Calculated properties

Compound  Symmetry  System  observed  Method  Remark  Result
Cu1 Ni1 Sr2  -  (10-10)-oriented film, approximately 7 Å thick, indexed in the ordered unit cell, with Ag on the outermost Cu sites  -  DFT-HSE06  doubtful  average DOS within approximately ±0.2 eV of the Fermi level 0.607 states/eV per atom
Cd1 Cl6 K4  R-3c  neutral interstitial Cd, supercell size: 44 atoms, reference: pure elements  -  r²SCAN+rVV10  -  formation energy E_f 2.28 eV
Al2 In1 N5 Sc2  Imm2  neutral vacant Sc site (site 2 of 2), 50 atoms/cell  -  DFT-PBEsol  -  calculated largest E_g near the Fermi energy 1.653 eV; calculated electronic gap between occupied and empty levels 0.000 eV
Ge1 N1 Zr3  Cmcm  Mo on the Zr site (14-fold site), substituted fraction x = 1/18  -  DFT-r2SCAN  -  substitutional energy 1.84 eV
Hg1 S2 Te1 Zn2(100)  Imm2  4.0-Å-thick slab  -  DFT-HSE06  -  mean NN distance 2.363 Å; film thickness measured between the outermost atomic centers 3.087 Å; shortest interatomic distance 2.260 Å
Cd3 Mg1 S2 Se2  R3m  Bi on the Mg site, substituted fraction x = 1/4  -  DD-r²SCANH  doubtful  calculated largest E_g near the Fermi energy 1.088 eV
Ge1 Te4 Ti1  Cmc21  2D sheet, 1 layer thick  -  r²SCAN+D3(BJ)  -  conduction band minimum below the vacuum level 4.12 eV
Ir3 Sc2 Y1(110)  P4/mmm  6.8-Å-thick slab  -  DFT-HSE06  doubtful: it includes the strain energy of another functional's geometry  surface formation energy 1.89 J/m2
Mg1 Pb4 S4 Se1  Imm2  -  -  DFT-HSE06  -  calculated E_g (direct) 1.213 eV; m_h* (harmonic average over directions) 0.229 m0
Ag1 O3 Ta1(100)  P4/mbm  11.0-Å-thick slab  -  r²SCAN+rVV10  -  conduction band minimum below the vacuum level 3.73 eV
Cr2 Fe1 Se4(110)  C2/m  17.0-Å-thick slab  -  DFT-HSE06  doubtful: the run may have ended in a false, metastable or unconverged electronic or spin state  electron work function 5.32 eV
As9 Bi1 In8  Cm  middle pair  -  DFT-r2SCAN  -  minimum Bi–Bi separation 6.134 Å
Ba1 In6 Pt4  P-6m2  Ga on the In site (12-fold site), substituted fraction x = 1/18  -  optB88-vdW  -  average DOS within approximately ±0.4 eV of the Fermi level 0.361 states/eV per atom
C3 V4  Cmmm  neutral vacant vanadium site (4-fold site), 28 atoms/cell  -  DFT-r2SCAN  -  average displacement of first-nearest-neighbor atoms away from the defect site 0.037 Å; largest atomic shift in the host crystal 0.083 Å
La4 O2 Sn3 Sr2(101)  I4/mmm  9.7-Å-thick slab  -  r²SCAN+rVV10  -  surface formation energy 0.88 J/m2
α-As2Te3  -  -  a = 14.337, b = 4.015, c = 9.887 Å (powder diffraction, on the paper's own axes)  r²SCAN+rVV10  -  length of lattice vector a 14.65 Å; unit-cell edge length b 4.019 Å; length of lattice vector c 9.999 Å
β-Y2Si2O7  C2/m  Rh substituting for Y, 1 in 6  -  CAM-B3LYP  -  calculated largest E_g near the Fermi energy 7.688 eV; calculated electronic gap between occupied and empty levels 7.688 eV
Cd4 Hg1 Mg1 Te8 Zn2  Imm2  -  -  PET-OMAD-S+D3(BJ) (machine-learned potential)  -  formation enthalpy -0.30 eV atom⁻¹
C1 Nb1 Sn1 V1  P-3m1  Cr on the vanadium site, substituted fraction x = 1/8  -  DFT-r2SCAN  doubtful  average DOS within approximately ±0.4 eV of the Fermi level 0.565 states/eV per atom; spin polarization near E_F 0.39 %; net spin magnetization integrated over the cell 1.435 μB; maximum atom-resolved spin moment 2.178 μB
Ga1 In5 Se5 Te1  Cm  2D sheet, 1 layer thick  -  DFT (LDA)  doubtful: it includes the strain energy of another functional's geometry  formation enthalpy -0.42 eV atom⁻¹
kesterite Cu2ZnGeS4  -  Ru on the Zn site, substituted fraction x = 1/4  -  DFT-PBEsol  -  calculated electronic gap between occupied and empty levels 0.000 eV
La3 Mg4  I4/mmm  neutral vacant La site (next to 8 La and 4 Mg), 35 atoms/cell  -  DFT-r2SCAN  -  average displacement of first-nearest-neighbor atoms away from the defect site -0.030 Å; largest atomic shift in the host crystal 0.352 Å
Ge2 Ti1  Pnma  -  Ge2 Ti1 (Fddd): band gap = 0 eV (metallic, no gap)  BEEF-vdW  -  calculated bandgap 0.00 eV
Ir3 O12 Sr5  P-62m  Ru on the Ir site, substituted fraction x = 1/6  -  DFT-HSE06  -  spin polarization near E_F 84.02 %; net spin magnetization integrated over the cell 1 μB; maximum atom-resolved spin moment 1.297 μB